First-principles data

With r2SCAN meta-GGA, we obtain for a random alloy of Ba2LaRu0.75Bi0.25O6 in P-1 a formation energy of -2.6 eV atom⁻¹.
Calculations on a disordered solid solution of CuAlTeSe in I-42d, No. 122 with r2SCAN+rVV10 yield a formation energy of -0.5 eV atom⁻¹.
Calculations on Sc4HfN5 in Immm, No. 71 with r2SCAN meta-GGA yield a formation energy of -2.2 eV atom⁻¹.
Calculations on a disordered solid solution of CuAl(Te0.896Se0.104)2 in I-42d, No. 122 with r2SCAN+rVV10 yield a formation energy of -0.4 eV atom⁻¹.
Calculations on Mo2Te3Se in Pm, No. 6 with r2SCAN+rVV10 yield a formation energy of -0.4 eV atom⁻¹.
With r2SCAN+U, we obtain for a disordered solid solution of Sr2V0.5Sn0.5O4 in I4/mmm, No. 139 a formation energy of -2.9 eV atom⁻¹.
With r2SCAN+U, we obtain for a disordered solid solution of YTi0.75Fe0.25O3 in Pnma, No. 62 a formation energy of -3.4 eV atom⁻¹.
Calculations on CaAl4O7 in C2/c with r2SCAN meta-GGA yield a formation energy of -3.3 eV atom⁻¹. In experiments on it, the formation enthalpy is -4023.8 kJ/mol (298 K).
Calculations on a random alloy of Nb3Te0.5Rh0.5 in Pm-3n with r2SCAN meta-GGA yield a formation energy of -0.2 eV atom⁻¹.
Calculations on a disordered solid solution of LuNi0.25Rh0.75O3 in P2_1/c, No. 14 with r2SCAN+U yield a formation energy of -2.5 eV atom⁻¹.
With r2SCAN meta-GGA, we obtain for a random alloy of CaZr0.75Rh0.25O3 in Pnma a formation energy of -3.2 eV atom⁻¹.
Calculations on a disordered solid solution of Mg0.754Sn0.246O in Fm-3m, No. 225 with r2SCAN meta-GGA (remark: The cell didn't keep the structure that is given, since its atoms moved up to 1.7 Å from their sites and it was strained by 6%, so its values are those of a distorted form) yield a formation energy of -2.3 eV atom⁻¹.
With r2SCAN+rVV10, we obtain for a disordered solid solution of (Sb0.625Cr0.375)2S3 in P1, No. 1 (remark: The cell didn't keep the structure that is given, since its atoms moved up to 1.1 Å from their sites, so its values are those of a distorted form) a formation energy of -0.5 eV atom⁻¹.
With r2SCAN meta-GGA, we obtain for Cu2In2SeS3 in C2, No. 5 a formation energy of -0.6 eV atom⁻¹.
Calculations on a disordered solid solution of In4.5Sc1.5WO12 in R-3, No. 148 with r2SCAN meta-GGA yield a formation energy of -2.3 eV atom⁻¹.
With r2SCAN meta-GGA, we obtain for PuGa2 in P6/mmm, No. 191 a formation energy of -0.5 eV atom⁻¹. In the lab, it shows a formation enthalpy of -189.9 kJ/mol (solution calorimetry).
With r2SCAN+U, we obtain for manganese orthosilicate in Pnma, No. 62 a formation energy of -2.5 eV atom⁻¹. Measurements on it find a formation enthalpy of -1730.5 kJ/mol (298 K).
Calculations on KCu4As2 in R-3m, No. 166 with r2SCAN meta-GGA yield a formation energy of -0.2 eV atom⁻¹.
Calculations on TbCoC2 in Amm2, No. 38 with r2SCAN meta-GGA yield a formation energy of -0.4 eV atom⁻¹.
With r2SCAN meta-GGA, we obtain for a disordered solid solution of CaMo0.5Se0.5O4 in I4_1/a, No. 88 a formation energy of -2.3 eV atom⁻¹.
With r2SCAN+rVV10, we obtain for Pt3Se4 in R-3m, No. 166 a formation energy of -0.4 eV atom⁻¹.
Calculations on a random alloy of Ti0.75Zr0.25O2 in Pbca with r2SCAN meta-GGA yield a formation energy of -3.4 eV atom⁻¹.
With r2SCAN meta-GGA, we obtain for a random alloy of Bi2O2.625S0.375 in P21/c (remark: The cell didn't keep the structure that is given, since its atoms moved up to 1.0 Å from their sites, so its values are those of a distorted form) a formation energy of -1.1 eV atom⁻¹.
With r2SCAN meta-GGA, we obtain for a disordered solid solution of Nb3SeS3 in P6_3/m, No. 176 a formation energy of -1.2 eV atom⁻¹.